- BeMg3O4 [I-42m]: r2SCAN+D3(BJ) lowest zone-centre optic mode frequency (negative when imaginary) 281.7 cm^-1, orientationally averaged electronic relative permittivity εr,∞ 2.897, zero-frequency electronic refractive index (directional average) 1.702, birefringence (ne − no) 0.011
- KRbTl2O2 [Cm], -2.4% biaxial strain in the (010) plane, other dimensions held: DFT-r2SCAN lowest zone-centre optic mode frequency (negative when imaginary) 54.03 cm^-1, orientationally averaged electronic relative permittivity εr,∞ 4.662, zero-frequency electronic refractive index (directional average) 2.159
- BeMg3S4 [I-42m]: DFT-PBEsol heat of formation -1.31 eV atom⁻¹
- Lu3Sc3TaO12 [R3]: DFT-HSE06 ΔH_mix relative to Sc6TaO12 (R-3) and Lu6TaO12 (R-3) 13.52 meV per atom
- TiFeCoSi [F-43m], (001) biaxial strain, ε∥ = +1.5%, ε⊥ = 0: MS-B86bl magnetic moment per atom 0.25 μ_B/atom [experiment: unstrained TiFeCoSi (F-43m): saturation moment per atom = 0.3108 μB (magnetometry)]
- Na2SeI4 [I4/mmm]: SevenNet-0 (machine-learned potential) volume 38.3 A^3/atom
- TiMoCN [P-6]: DFT-PBEsol computed energy gap 0.00 eV
- ZnSiSb2 [I-42d]: PET-MAD-S 1.6 (machine-learned potential) heat of formation -0.03 eV atom⁻¹
- In6As5N [P31m]: MACE-MPA-0 (machine-learned potential) polycrystalline longitudinal sound velocity 4.016 km/s, S-wave velocity of the polycrystalline material 2.059 km/s, ΘD (elastic) 229.8 K
- Sn2PbSTe2 [Cm]: DFT-r2SCAN volume 31.2 A^3/atom
- aluminium monoxycarbide [P-4m2]: PET-OMat-S (machine-learned potential) (remark: without LO-TO splitting) maximum zone-center phonon frequency (no LO-TO splitting) 786 cm^-1
- TiCoAg [I4mm]: PET-OMat-S (machine-learned potential) elastic constant C44 61.99 GPa, VRH Poisson's ratio 0.354
- Rb4OSe [P4/mmm]: r2SCAN+D4 average electron effective mass 0.36 m_e
- bismuth oxytelluride [I4/mmm], uniaxially strained by +3% along [001]: DFT-r2SCAN lowest zone-centre optic mode frequency (negative when imaginary) 13.15 cm^-1
- KRhSe2 [R3m], +3% biaxial strain in the (0001) plane: HSE12 (remark: without LO-TO splitting) maximum zone-center phonon frequency (no LO-TO splitting) 250 cm^-1
- Mg2Zn4Sb3As [Cm]: HISS computed energy gap 0.00 eV